Calculated properties

* AlSiP (P3m1): DFT (PBEsol) volume per atom 20.5 A^3/atom
* KNbO3 (Amm2): HSE06 hybrid DFT volume per atom 13.0 A^3/atom; vs experimental value: volume 12.94 Å³/atom (diffraction)
* AuC$_4$CuRb$_2$ (P4/mmm, no. 123), 3 + 3 superlattice: DFT (PBEsol) volume per atom 25.1 A^3/atom
* Mn$_2$Ta$_4$VW (P4/mmm, no. 123), 2 + 2 superlattice: SevenNet-0 (machine-learned potential) volume per atom 15.3 A^3/atom
* BaMgNSrZn (Pmm2, no. 25), 2 + 2 superlattice: HSE12 volume per atom 25.9 A^3/atom
* Cd$_2$Cs$_2$LaS$_6$Sc (C2/m, no. 12), 1 + 1 superlattice: DFT-LDA volume per atom 26.4 A^3/atom
* AlHfZr (Amm2, no. 38), 1 + 1 superlattice: PET-MAD-S 1.6 (machine-learned potential) volume per atom 20.2 A^3/atom
* CsCl-type RuV: LAK volume per atom 13.8 A^3/atom; vs experimental value: volume 13.37 Å³/atom (diffraction)